Calculated properties

compound; symmetry; case; theory; remark; result; expt.
Al2BGaP4; R3m, rhombohedral; (0001)-plane biaxial strain: -2.4%; DFT (PBEsol); -; "energy relative to the unstrained cell 13.36 meV/atom; mean in-plane stress, positive in tension -5.086 GPa"; -
Cu2Ta; Immm, orthorhombic; -; PET-OMAD-S (machine-learned potential); -; bulk modulus 166 GPa; -
Co2Ge2ScZn; P-3m1, trigonal; -; DFT (PBEsol); -; phonon-limited resistivity at 300 K 20.4 μΩ cm; -
CuInSe4Si; I-4, tetragonal; cell parameters taken from CuGaSiSe4; DFT-LDA; -; computed smallest direct gap 1.084 eV; -
Be3S5Zn2; R3m, rhombohedral; -; MACE-MPA-0+D3(BJ) (machine-learned potential); -; formation energy -0.98 eV per atom; -
Ge8Mo3W; Immm, orthorhombic; -; PET-OMAD-S (machine-learned potential); -; volume 14.8 Å³ per atom; -
Pb4SSeTe2; P3m1; -; HSE06 hybrid DFT; -; formation energy -0.39 eV per atom; -
LiRhPdZn; F-43m; -; PET-OMAD-S (machine-learned potential); -; bulk modulus 138 GPa; -
AsHSr; P21/m, monoclinic; (010)-plane biaxial strain: -1.6%; HSE06 hybrid DFT; -; lowest optical phonon at the zone centre (negative if imaginary) 63.86 cm⁻¹; -
Ba2BiSbO6; C2/m; -; HSE06 hybrid DFT; -; computed band gap 2.86 eV; -
NbO; Pm-3m; -0.5% uniaxial strain along [111]; PBEsol+DMFT; -; computed band gap 0.00 eV; unstrained NbO (Pm-3m): band gap = 0 eV (a metal, no gap)
F6FrRu; R-3, rhombohedral; -; DFT (PBEsol); doubtful; "lattice constant a 8.052 Å; lattice constant c 8.133 Å"; -
HfO3Zn; R3c, rhombohedral; -; r2SCAN meta-GGA; without LO-TO splitting; highest zone-center phonon 758 cm⁻¹; -
GaN2SbSc4; P-6m2, hexagonal; -; PET-OMat-S (machine-learned potential); -; lowest optical phonon at the zone centre (negative if imaginary) 74.16 cm⁻¹; -
CuGa2LiSe4; I-42m, tetragonal; -; HSE06 hybrid DFT; -; computed smallest direct gap 1.600 eV; -
MgLaAg2; R-3m; -; mBEEF; -; "density of states within about 0.2 eV of the Fermi level 0.764 states/eV per atom; mean Fermi velocity 4.755 10⁵ m/s"; -